crystal & space group & case & measured & functional & remark & result \\
\hline
hexagonal InN & - & - & volume = 15.39 Å³/atom (diffraction) & PBE & - & volume 16.0 Å³ per atom \\
La4Y2O9 & R3 & -1% biaxial strain in the (0001) plane & - & MACE-MPA-0 (machine-learned potential) & without LO-TO splitting & highest zone-center phonon 517 cm⁻¹ \\
Sr2HfTiO6 & I4/m & +1.5% biaxial strain in the (001) plane & - & PBEsol & - & lattice constant a 5.684 Å; lattice constant c 7.973 Å; density 6.414 g/cm³; mean distance to the nearest neighbour 2.107 Å; shortest distance from O to its first shell of neighbours 1.940 Å; longest distance from O to its first shell of neighbours 2.076 Å \\
Ga4SeS3 & - & sheet, -0.8% uniaxial strain in its plane, at right angles to a shortest lattice vector & - & HSE06@PBE & doubtful & electron affinity 3.45 eV \\
aluminum indium oxide AlInO3 & R3c & +1.6% (0001) biaxial strain, out-of-plane dimension fixed & - & AM05 & doubtful & hole mass (harmonic mean over directions) 3.522 m_e \\
GeSb2Se4 & - & isolated sheet & - & LDA & doubtful & work function 5.10 eV \\
2H-SiC & - & wurtzite input cell & - & PBE & - & energy relative to the R3m structure 2.76 meV/atom \\
titanium vanadium oxide Ti3VO8 & C2/m & under biaxial strain of +1.5% in the (100) plane & - & PW91+U & - & magnetic moment 0.08 μB per atom \\